Computed values

WC gives In3AsSb2 (100) (I-4m2) (6.8 Å film) an ionization potential (IP) of 4.5 eV.
vdW-DF-C09 gives an isolated sheet of α-TiNBr (Pmmn) (2 layers) an ionization potential (IP) of 6.1 eV.
PBEsol+D3(BJ) gives ZnHgTe2 (11-20) (R3m) (4.5 Å film) an ionization potential (IP) of 5.3 eV.
PBE+D3(BJ) predicts that an isolated sheet of rhombohedral BiI3 (R-3) (1 layer) has an ionization potential (IP) of 6.4 eV. In experiments on BiI3 (R-3), the ionisation energy is 6.3 eV (film, ultraviolet photoelectron spectroscopy).
HSE06 gives chalcopyrite CuInTe2 (110) (6.5 Å film) an ionization potential (IP) of 5.4 eV.
HSE06 predicts that the (110) surface of thortveitite-type In2Ge2O7 (C2/m) (10.6 Å film) has an ionization potential (IP) of 8.6 eV.
PBE+D3 predicts that zinc-blende SnC (110) (5.3 Å film, hydrogen-capped) has an ionization potential (IP) of 4.7 eV.
PBEsol predicts that the (11-20) surface of RbBa2PCl2 (P-6m2) (6.7 Å film) has an ionization potential (IP) of 2.5 eV.
WC predicts that MgCdZn2O4 (010) (Amm2) (7.9 Å film) has an ionization potential (IP) of 5.6 eV.
PBEsol predicts that the (110) surface of MgCdSe2 (I-42d) (4.2 Å film) has an ionization potential (IP) of 6.1 eV.
PBE+D3 gives a sheet of CdZnBr4 (C2/m) (2 layers) an ionization potential (IP) of 7.2 eV.
PBEsol gives In3GaP2As2 (010) (Cm) (6.2 Å film) an ionization potential (IP) of 5.1 eV.
HSE06@PBE predicts that a sheet of Sb2SeTe2 (R3m) (1 layer) (remark: doubtful) has an ionization potential (IP) of 5.5 eV.
PBE gives K2HCl (11-20) (R-3m) (8.6 Å film) an ionization potential (IP) of 4.0 eV.
PBE gives the (110) surface of rock-salt PbSe (Fm-3m) (13.2 Å film) an ionization potential (IP) of 4.7 eV.
SCAN predicts that rock-salt RbF (001) (Fm-3m) (11.5 Å film) has an ionization potential (IP) of 6.0 eV.
HSE06@PBE predicts that Al2B3P5 (010) (Cm) (5.1 Å film) has an ionization potential (IP) of 5.5 eV.
HSE06@PBE gives Ag2AlGaAs2I2 (100) (C2) (6.1 Å film) an ionization potential (IP) of 5.2 eV.
PBEsol gives a (110) slab of ZnSe (about 8 Å thick, with Te for the outermost Se) an ionization potential (IP) of 5.0 eV.
PBE+D3(BJ) gives an isolated sheet of α-Sb2Te3 (3 layers) an ionization potential (IP) of 4.6 eV.
PBEsol+D3(BJ) predicts that a sheet of Ga4TeSeS2 (Cm) (1 layer) (remark: doubtful) has an ionization potential (IP) of 5.6 eV.
PBE predicts that half-Heusler ZrCoSb (110) (4.3 Å film) has an ionization potential (IP) of 3.8 eV.
PBE gives SnSiO4 (100) (P21) (13.9 Å film) an ionization potential (IP) of 8.1 eV.
r2SCAN+rVV10 gives an isolated sheet of BN (P-6m2) (3 layers) an ionization potential (IP) of 6.0 eV.
r²SCAN gives GeSb2Se4 (11-20) (R-3m) (3.9 Å film) an ionization potential (IP) of 5.4 eV.
PBEsol predicts that AgInS2 (010) (Pna21) (16.3 Å film) has an ionization potential (IP) of 5.7 eV.
PBE predicts that the (11-20) surface of MgZn3S2Te2 (P3m1) (6.3 Å film) has an ionization potential (IP) of 5.5 eV.
PBE0@PBE predicts that a sheet of BiSbSeTe2 (R3m) (3 layers) (remark: doubtful) has an ionization potential (IP) of 5.1 eV.
HSE06 gives the (111) surface of Cu2O (Pn-3m) (4.9 Å film) an ionization potential (IP) of 6.0 eV. Experiment gives it an ionisation energy of 5.54 eV (cuprite, simple cubic, (111) face, 300 K, photoemission with 6 eV laser light).
PBE gives an isolated sheet of PbO (Pmn21) (1 layer) an ionization potential (IP) of 4.6 eV.
vdW-DF-cx predicts that an isolated sheet of SnPt2SSe5 (Cm) (1 layer) (remark: doubtful) has an ionization potential (IP) of 5.6 eV.
HSE03 predicts that CdZnS2 (11-20) (P3m1) (3.9 Å film) has an ionization potential (IP) of 6.8 eV.